As measured, Cs2MnBr4 (Pnma) has a volume of 38.27 Å³/atom (diffraction). r2SCAN+U+rVV10 predicts that orthorhombic cesium tetrabromomanganate(II) (space group #62) has an atomic volume of 38.1 Å3/atom.
r2SCAN+rVV10 gives orthorhombic NaCd₂Cl₅ (space group #63) an atomic volume of 26.8 Å3/atom.
r2SCAN+rVV10 predicts that triclinic C₁₃H₁₁ClN₂O₂ (space group #2) has an atomic volume of 10.0 Å3/atom.
r2SCAN gives GdScO2 (space group R-3m) an atomic volume of 17.4 Å3/atom.